Computed values

Task: estimate the DFT (r2SCAN) result for PbFCl-type NdSF.
Answer: vibrational contribution to the free energy at 50 K 39 meV/atom, vibrational contribution to the free energy at 100 K 37 meV/atom, vibrational contribution to the free energy at 200 K 22 meV/atom, vibrational contribution to the free energy at 298 K -2 meV/atom, vibrational contribution to the free energy at 600 K -118 meV/atom and vibrational contribution to the free energy at 1000 K -331 meV/atom

Task: estimate the DFT (r2SCAN) result for La2Co2O3Se2 (space group I4/mmm).
Answer: distance to the convex hull 33 meV/atom, cohesive energy 5.62 eV atom⁻¹ and volumetric mass density 6.53 g/cm³

Q: What does HSE06 + SOC give for mobile holes (h⁺) in cubic CsPbCl3 (space group Pm-3m, #221)?
A: The peak thermoelectric power factor per relaxation time at 300 K is 1.6 ×10¹⁰ W/(m K² s), the peak thermoelectric power factor per relaxation time at 600 K is 4.4 ×10¹⁰ W/(m K² s) and the peak thermoelectric power factor per relaxation time at 900 K is 8.2 ×10¹⁰ W/(m K² s).

Q: What does DFT (r2SCAN) give for Zn2InTaN4 (space group Pmn21, #31) (T = 600 K)?
A: The frequency at 50% cumulative lattice thermal conductivity is 60 cm⁻¹ and the frequency at 90% cumulative lattice thermal conductivity is 150 cm⁻¹.

Task: estimate the HSE06 + SOC result for mobile holes (h⁺) in brookite TiO2.
Answer: peak thermoelectric power factor per relaxation time at 300 K 15 ×10¹⁰ W/(m K² s), peak thermoelectric power factor per relaxation time at 600 K 34 ×10¹⁰ W/(m K² s) and peak thermoelectric power factor per relaxation time at 900 K 45 ×10¹⁰ W/(m K² s)

Q: What does HSE06 + SOC give for Ag6GeO4(SO4) (space group I41/amd)?
A: The intrinsic charge-carrier density (ni, 600 K) is 3.2e+16 cm⁻³ and the intrinsic charge-carrier density (ni, 900 K) is 8.1e+17 cm⁻³.

Q: What does DFT (r2SCAN) give for RbLiZn2O3 (space group P42/mnm, #136)?
A: The dNN(Li–O) is 1.92 Å, the dNN(Zn–O) is 1.94 Å and the dNN(Rb–O) is 2.97 Å.

Task: estimate the hybrid DFT (HSE06) result for the O 1s level in zircon-type ScVO4.
Answer: VBM-referenced binding energy (BE) 526.48 eV

Task: estimate the DFT (r2SCAN) result for NdZnSbO (space group P4/nmm) (at 300 K).
Answer: wavenumber below which modes carry 50% of the heat in a polycrystal with 100 nm grains 68 cm⁻¹ and wavenumber below which modes carry 90% of the heat in a polycrystal with 100 nm grains 365 cm⁻¹

Q: What does HSE06 + SOC give for mobile electrons in PdGeS3 (space group C2/m, #12)?
A: The maximum S²σ/τ at 600 K for abs(S) ≥ 100 μV/K is 29 ×10¹⁰ W/(m K² s).

Q: What does DFT (r2SCAN) give for 2H-LiNbS2 (space group P63/mmc, #194) (T = 300 K)?
A: The κph is 14 W/(m·K), the lattice thermal conductivity κ_pure of isotopically pure material is 14 W/(m·K), the polycrystalline lattice thermal conductivity (100 nm grain size) is 9.5 W/(m·K), the lattice contribution to the thermal diffusivity is 6.1 mm²/s, the CV per unit volume is 2.25 MJ/(m³ K) and the heat-capacity-weighted relative anharmonic linewidth (% of phonon frequency) is 1.4.

Q: What does r2SCAN + SOC give for Ta3Ga2 (space group P4/mbm, #127) (remark: The undoped crystal's own electrons and holes change the coefficient by 10 μV/K or more up to 10²¹ per cm³ at 300 K, up to 10²¹ at 600 K and up to 10²¹ at 900 K, and the second set's often at heavier doping and lower temperature too. Those values hang on the overlap, and on giving electrons and holes the same relaxation time. HSE06 gives these bands no gap)?
A: The intrinsic Seebeck coefficient along the a axis at 300 K is 6 μV/K, the intrinsic Seebeck coefficient along the a axis at 600 K is 13 μV/K, the intrinsic Seebeck coefficient along the a axis at 900 K is 18 μV/K, the intrinsic c-axis thermopower at 300 K is 10 μV/K, the intrinsic c-axis thermopower at 600 K is 20 μV/K and the intrinsic c-axis thermopower at 900 K is 29 μV/K.

Q: What does DFT (r2SCAN) give for Rb2BaPt2(CN)8 (space group P4/mmm, #123)?
A: The Rb RMS displacement per axis at 298 K is 0.187 Å, the Ba RMS displacement per axis at 298 K is 0.127 Å, the Pt RMS displacement per axis at 298 K is 0.136 Å, the C RMS displacement per axis at 298 K is 0.153 Å and the N RMS displacement per axis at 298 K is 0.191 Å.

Q: What does DFT (r2SCAN) give for Sc3P (space group Pnma, #62)?
A: The dω/dP of the highest-frequency phonon is 5.5 cm-1/GPa, the Gruneisen parameter of the highest phonon mode is 1.27, the lowest mode gamma of vibrations at 50 cm-1 or higher is -0.6 and the K is 76 GPa.

Q: What does hybrid DFT (HSE06) give for Sr2H3I (space group P-3m1, #164)?
A: The ion-clamped dielectric constant is 4.15, the refractive index is 2.04, the refractive index anisotropy (Δn) is 0.032, the R (below Eg) is 0.117 and the αel is 14.6 Å³ per formula unit.

Q: What does DFT (r2SCAN) give for Fe2VSn (space group Fm-3m)?
A: The vibrational contribution to the free energy at 50 K is 35 meV/atom, the vibrational contribution to the free energy at 100 K is 33 meV/atom, the vibrational contribution to the free energy at 200 K is 18 meV/atom, the vibrational contribution to the free energy at 298 K is -8 meV/atom, the vibrational contribution to the free energy at 600 K is -128 meV/atom and the vibrational contribution to the free energy at 1000 K is -347 meV/atom.

Q: What does r2SCAN+rVV10 give for ErSeI (space group Pmmn, #59)?
A: The dNN(Er–Se) is 2.80 Å and the dNN(Er–I) is 3.00 Å.

Q: What does DFT (r2SCAN) give for Nb2Co2AlBi (space group I-42d, #122)?
A: The Nb RMS displacement per axis at 0 K is 0.033 Å, the Co RMS displacement per axis at 0 K is 0.037 Å, the Al RMS displacement per axis at 0 K is 0.048 Å and the Bi RMS displacement per axis at 0 K is 0.028 Å.

Task: estimate the DFT (r2SCAN) result for ZnTa2O6 (space group Imm2).
Answer: max. polar LO freq. 953 cm⁻¹

Q: What does DFT (r2SCAN) give for Mg2(SeO3)F2 (space group Pnma, #62)?
A: The vibrational contribution to the free energy at 50 K is 68 meV/atom, the vibrational contribution to the free energy at 100 K is 66 meV/atom, the vibrational contribution to the free energy at 200 K is 59 meV/atom, the vibrational contribution to the free energy at 298 K is 43 meV/atom, the vibrational contribution to the free energy at 600 K is -39 meV/atom and the vibrational contribution to the free energy at 1000 K is -204 meV/atom.

Q: What does r2SCAN + SOC give for mobile electrons in CuIn3P2Te2 (space group P-4m2, #115) (remark: The undoped crystal's own electrons and holes change the coefficient by 10 μV/K or more up to 10¹⁸ per cm³ at 600 K and up to 10¹⁹ at 900 K, and the second set's often at heavier doping and lower temperature too. Those values hang on the gap, and on giving electrons and holes the same relaxation time. r2SCAN usually makes a gap too narrow. HSE06 gives these bands a gap of 0.66 eV)?
A: The thermopower at 300 K for a doping level of 1e+18 cm⁻³ is -139 μV/K, the thermopower at 300 K for a doping level of 1e+19 cm⁻³ is -50 μV/K and the thermopower at 300 K for a doping level of 1e+20 cm⁻³ is -47 μV/K.

Task: estimate the r2SCAN+rVV10 result for GeTe2 (space group I-42d).
Answer: ΔHf 0.0 eV atom⁻¹

Task: estimate the r2SCAN+rVV10 and r2SCAN result for Rb2PtS2 (space group Immm, #71).
Answer: effective longitudinal optical phonon frequency 19 meV

Task: estimate the HSE06 + SOC result for mobile holes (h⁺) in BiInS3 (space group P21/m, #11).
Answer: thermopower at 900 K for a doping level of 1e+18 cm⁻³ 755 μV/K, thermopower at 900 K for a doping level of 1e+19 cm⁻³ 560 μV/K, thermopower at 900 K for a doping level of 1e+20 cm⁻³ 362 μV/K and thermopower at 900 K for a doping level of 1e+21 cm⁻³ 166 μV/K

Task: estimate the HSE06 + SOC result for mobile electrons in LaAgZnAs2 (space group P3m1, #156).
Answer: thermopower at 300 K for a doping level of 1e+18 cm⁻³ -504 μV/K, thermopower at 300 K for a doping level of 1e+19 cm⁻³ -308 μV/K, thermopower at 300 K for a doping level of 1e+20 cm⁻³ -135 μV/K and thermopower at 300 K for a doping level of 1e+21 cm⁻³ -61 μV/K

Task: estimate the PBEsol + SOC result for BaIrP (space group P213).
Answer: phonon energy ħω below which 50% of the resistivity ρ(77 K) arises 10 meV

Q: What does HSE06 + SOC give for electrons in AlN (space group Fm-3m)?
A: The thermopower at 900 K for a doping level of 1e+18 cm⁻³ is -630 μV/K, the thermopower at 900 K for a doping level of 1e+19 cm⁻³ is -432 μV/K, the thermopower at 900 K for a doping level of 1e+20 cm⁻³ is -243 μV/K and the thermopower at 900 K for a doping level of 1e+21 cm⁻³ is -105 μV/K.

Q: What does r2SCAN and r2SCAN+rVV10 give for InPSe3S (space group P1, #1)?
A: The highest linear electro-optical (Pockels) coefficient is 11.6 pm/V, the largest product of the cubed refractive index and the Pockels coefficient is 189 pm/V and the max. EO figure of merit n³r/εr (εr parallel to the field) is 19.9 pm/V.

Task: estimate the DFT (r2SCAN) result for La2MoO6 (space group P21/c, #14).
Answer: La RMS displacement per axis at 0 K 0.037 Å, Mo RMS displacement per axis at 0 K 0.035 Å and O RMS displacement per axis at 0 K 0.060 Å

Experiment gives Sr5Co2N4 (P4/ncc) a volume of 21.27 Å³/atom (295 K, diffraction).
Task: estimate the DFT (r2SCAN) result for Sr5Co2N4 (space group P4/ncc, #130).
Answer: average volume per atom 21 Å³/atom

Task: estimate the r2SCAN + SOC result for mobile holes (h⁺) in ilmenite CdSnO3.
Answer: thermopower at 600 K for a doping level of 1e+18 cm⁻³ 880 μV/K, thermopower at 600 K for a doping level of 1e+19 cm⁻³ 682 μV/K, thermopower at 600 K for a doping level of 1e+20 cm⁻³ 483 μV/K and thermopower at 600 K for a doping level of 1e+21 cm⁻³ 286 μV/K

Q: What does DFT (r2SCAN) give for TlBiP2S6 (space group P21) (remark: signs depend on the cell's orientation)?
A: The piezoelectric modulus d14 is -11.0 pC/N, the piezoelectric modulus d16 is 48.0 pC/N, the piezoelectric modulus d21 is 10.2 pC/N, the piezoelectric modulus d22 is 74.7 pC/N, the piezoelectric modulus d23 is -35.0 pC/N and the piezoelectric modulus d25 is 3.0 pC/N.